Computed values

Within HSE06+D3(BJ), SnSSe in P-3m1, trigonal is found to have a calculated E_gap of 1.61 eV. Experimentally, SnSSe (alloy, P-3m1) has a band gap of 1.59 eV (nanostructure, diffuse reflectance).

Within HSE06, MoP in P-6m2 (+0.8% uniaxial strain along [1-100]) is found to have an average volume per atom of 14.1 A^3/atom. As measured, unstrained MoP (P-6m2) has a volume of 14.35 Å³/atom (diffraction).

VNi in P2_1/m, monoclinic (ε_[010] = +1.6%, uniaxial) was studied in r2SCAN+rVV10, where its density of electronic states g(E) within roughly 0.2 eV on either side of the Fermi level equals 1.167 states/eV per atom, its mean Fermi velocity ⟨v_F⟩ equals 2.573 10⁵ m/s, its strain energy equals 3.034 meV/atom and its uniaxial stress σ (positive in tension) equals 5.119 GPa.

Within PBEsol, ZrS in P-62m, hexagonal is found to have a softest optical mode frequency at q = 0 (negative if unstable) of 95.26 cm^-1.

Within HSE06, PtAu4 in I4/m, tetragonal (biaxial ε_∥ = +1.5%, (100) plane) is found to have a density of electronic states g(E) within roughly 0.2 eV on either side of the Fermi level of 0.265 states/eV per atom, a strain energy of 3.041 meV/atom and an average in-plane stress (σ_xx + σ_yy)/2 (tensile > 0) of 1.480 GPa.

Within HSE06, ordered CdS0.25Te0.75 in Amm2, orthorhombic is found to have an average volume per atom of 32.7 A^3/atom.

PtGeSi in Imm2, orthorhombic was studied in vdW-DF-cx, where its density of electronic states g(E) within roughly 0.2 eV on either side of the Fermi level equals 0.416 states/eV per atom and its mean Fermi velocity ⟨v_F⟩ equals 8.388 10⁵ m/s.

Within r2SCAN, cubic perovskite BaFeO3 is found to have a lattice parameter a of 3.939 angstrom, a ρ_calc of 6.551 g/cm³, an avg. NN distance r_NN of 2.133 angstrom, a shortest Ba–neighbor distance in the first coordination shell of 2.786 angstrom and a maximum first-shell bond length around barium of 2.786 angstrom. As measured, it has a = 3.97 Å (cubic perovskite, powder). As measured, BaFeO3 (perovskite type) has a density of 6.303 g/cm³ (X-ray cell volume).

Within vdW-DF3-opt1, RuRhPt4Al6 in I4/mmm, tetragonal (remark: doubtful: the cell and its end members may not have kept one structure) is found to have a ΔE_mix vs. P4/mmm RhPt2Al3 and P4/mmm RuPt2Al3 of -1.606 meV/atom.

TaNb3Mo3Pt in Pmmm, orthorhombic was studied in PBEsol, where its polycrystalline longitudinal elastic wave velocity v_l equals 5.486 km/s, its polycrystalline transverse sound velocity equals 2.755 km/s and its elastic Debye temperature θ_D equals 362.7 K.

Within r2SCAN+D3(BJ), VTaCSe2 in P3m1, trigonal (biaxial ε_∥ = +1.5%, (11-20) plane) is found to have a perpendicular strain ε_⊥ along the (11-20) normal of -0.344 %.

Within LDA, H5NBr2 in Imm2, orthorhombic (at 6 gigapascals) is found to have a softest optical mode frequency at q = 0 (negative if unstable) of 96.61 cm^-1.

Zr2TaRh in P4/mmm, tetragonal (at the lattice parameters of Ti2TaRh) was studied in WC, where its density of electronic states g(E) within roughly 0.2 eV on either side of the Fermi level equals 0.778 states/eV per atom and its mean Fermi velocity ⟨v_F⟩ equals 4.558 10⁵ m/s.

Within LDA, RbKLi2Se2 in P4mm, tetragonal (biaxial ε_∥ = -1.5%, (110) plane) is found to have a strain energy of 2.260 meV/atom and an average in-plane stress (σ_xx + σ_yy)/2 (tensile > 0) of -1.064 GPa.

CuCNSe in R3m, rhombohedral was studied in PBEsol, where its elastic Debye temperature θ_D equals 253.3 K.

Within r2SCAN, Mg6CdZnSe8 in P4/mmm, tetragonal (at the lattice parameters of Mg6CdZnS8) (remark: doubtful: the gap is so narrow that the bands may be crossed or inverted) is found to have a calculated E_g^dir of 0.639 eV.

cinnabar CdTe in P3121 was studied in Stillinger-Weber (force field), where its average volume per atom equals 32.1 A^3/atom. Experimentally, CdTe (F-43m) has a volume of 34.01 Å³/atom (diffraction).

2H-YCuO2 (ε_[0001] = -0.8%, uniaxial) was studied in PBEsol+U, where its strain energy equals 0.718 meV/atom and its uniaxial stress σ (positive in tension) equals -1.746 GPa.

ordered Sr0.2Ca0.8S in C2/m, monoclinic was studied in MACE-MPA-0 (machine-learned potential), where its Hill-averaged shear modulus G_H equals 36.90 GPa, its E_Hill equals 90.61 GPa, its ν_H equals 0.228, its polycrystalline longitudinal elastic wave velocity v_l equals 6.127 km/s, its polycrystalline transverse sound velocity equals 3.638 km/s and its elastic Debye temperature θ_D equals 414.0 K.

Within r2SCAN+D3(BJ)-ATM, MgGa2SiP4 in I-42m, tetragonal is found to have a ΔH_f of -0.51 eV per atom.

Within LDA, Mg4Sn3GeP8 in P1, triclinic is found to have a hole eff. mass (directional harmonic avg.) of 0.318 mₑ.

Cs2SrCaCl6 in Fm-3m, cubic was studied in r2SCAN, where its average volume per atom equals 34.0 A^3/atom.

Within PBEsol, Mg3BN3 in P4/mmm, tetragonal (biaxial ε_∥ = +1.6%, (001) plane) is found to have an average volume per atom of 11.0 A^3/atom. When unstrained Mg3BN3 (P63/mmc) is measured, the volume is 12.46 Å³/atom (diffraction).

Within RPA@r2SCAN, CsCl-type SrO is found to have a ΔH_f of -2.65 eV per atom. Experiment gives SrO (Fm-3m) a formation enthalpy of -592 kJ/mol, or -3.068 eV/atom (298 K, Kubaschewski thermochemical tables).

V2Pt3Zn in P4/mmm, tetragonal (ε_[001] = -0.75%, uniaxial) was studied in HSE06, where its average volume per atom equals 13.9 A^3/atom.

Nb2ZrTiN4 in P3m1, trigonal was studied in vdW-DF3-opt2, where its ΔH_f equals -1.61 eV per atom.

Sc3In2YN6 in P-3m1, trigonal was studied in PET-OMAD-S (machine-learned potential), where its Hill-averaged shear modulus G_H equals 110.3 GPa, its E_Hill equals 273.9 GPa, its elastic stiffness c11 equals 347.5 GPa, its elastic stiffness c12 equals 104.0 GPa, its elastic stiffness c13 equals 86.63 GPa and its elastic stiffness c33 equals 344.2 GPa.

MgTa3B8 in P6/mmm, hexagonal was studied in PBEsol, where its elastic stiffness c33 equals 401.9 GPa, its elastic stiffness c44 equals 169.9 GPa, its ν_H equals 0.184, its polycrystalline longitudinal elastic wave velocity v_l equals 7.221 km/s, its polycrystalline transverse sound velocity equals 4.492 km/s and its elastic Debye temperature θ_D equals 704.2 K.

LaY2NC2 in P-3m1 was studied in r2SCAN, where its calculated E_gap equals 0.00 eV.

TiAuZn in P4mm, tetragonal was studied in PET-OMat-S (machine-learned potential), where its Hill-averaged shear modulus G_H equals 41.63 GPa, its E_Hill equals 111.1 GPa, its elastic stiffness c11 equals 138.7 GPa, its elastic stiffness c12 equals 96.98 GPa, its elastic stiffness c13 equals 97.24 GPa and its elastic stiffness c33 equals 147.7 GPa.

Within HSE03, Mg3PCl3 in Pm, monoclinic is found to have a calculated E_gap of 2.63 eV.

Within HSEsol, Mg2B2C in C2/m, monoclinic is found to have a polycrystalline transverse sound velocity of 3.324 km/s and an elastic Debye temperature θ_D of 473.7 K.